DFT results

AgGeSeF [P4/nmm] by DFT-PBEsol => calculated minimum direct energy gap 1.277 eV
C5H13Cl3N2Cd [P2_1] by HSE06+D3 => calculated minimum direct energy gap 5.927 eV, hole effective mass (harmonic mean over directions) 3.170 m0
AlNi2Hf2As [I-42d], uniaxial strain ∥ [001]: -1% by DD-r²SCANH => calculated minimum direct energy gap 0.851 eV
Cl [C2/m] by GW (G₀W₀@PBE) => calculated minimum direct energy gap 4.553 eV
Cd3Hg5O8 [P1], at 8 GPa by DFT (LDA) => calculated minimum direct energy gap 0.597 eV
In2Al3As4Sb [Imm2], on the lattice of Ga2Al3As4Sb by hybrid DFT (HSE06) => calculated minimum direct energy gap 1.544 eV
Sn2SiGeO8 [Pmma] by hybrid DFT (HSE06) => calculated minimum direct energy gap 3.580 eV
Sb2SeS2, 2D sheet, -1.5% in-plane biaxial strain by HSE06@PBE => calculated minimum direct energy gap 1.899 eV
ScNbO4 [P-4m2] by GW (G₀W₀@r²SCAN) => calculated minimum direct energy gap 3.344 eV; vs observed: ScNbO4 (monoclinic wolframite-type, P2/c): band gap = 4.8 eV (powder, UV-vis diffuse reflectance)
Zr2N2O [I4/mmm] by evGW0@r²SCAN => calculated minimum direct energy gap 3.203 eV
MgBaC2N4 [R-3m] by evGW0@r²SCAN => calculated minimum direct energy gap 4.441 eV
NbAlF8 [Amm2] by evGW0@r²SCAN => calculated minimum direct energy gap 10.48 eV, median optical transition energy E_med 17.92 eV
AgAlSiTe4 [I-4], +1.6% uniaxial strain along [001] by DFT-PBEsol => calculated minimum direct energy gap 1.476 eV
CuC2N3 [Pnma], +2% biaxial strain in the (001) plane by DFT (r2SCAN) => calculated minimum direct energy gap 3.027 eV
Ge2Bi2S5 [P-3m1], +1.2% (0001) biaxial strain by r²SCANh => calculated minimum direct energy gap 1.147 eV, median optical transition energy E_med 3.313 eV
C4Br4S3 [P-1] by HSE06+D3 => calculated minimum direct energy gap 2.777 eV
SrBa2P2O8 [R-3m] by GW (G₀W₀@r²SCAN) => calculated minimum direct energy gap 8.071 eV
Pb4Mg3S3Se4 [R3m], shear strain of +1.12% between the [11-20] and [0001] directions by hybrid DFT (HSE06) => calculated minimum direct energy gap 1.385 eV
SbInF6 [R-3], -2.25% biaxial strain in the (0001) plane, other dimensions held by DFT-PBEsol => calculated minimum direct energy gap 3.355 eV
B2AsSb [Aem2] by PBE0 => calculated minimum direct energy gap 2.228 eV
AgBaTeF [P4/nmm], cell parameters taken from EuAgTeF by hybrid DFT (HSE06) => calculated minimum direct energy gap 2.479 eV
C14H24Si2 [C2/m], 0.5 GPa by HSE06+D3 => calculated minimum direct energy gap 5.727 eV, hole effective mass (harmonic mean over directions) 2.675 m0
Sc4SiGeO10 [I-4m2], shear strain of +4.5% between the [110] and [001] directions by RS-DDH => calculated minimum direct energy gap 5.384 eV
C2H12Ga2N2 [P2_1/c], 1 GPa by TASK => calculated minimum direct energy gap 6.556 eV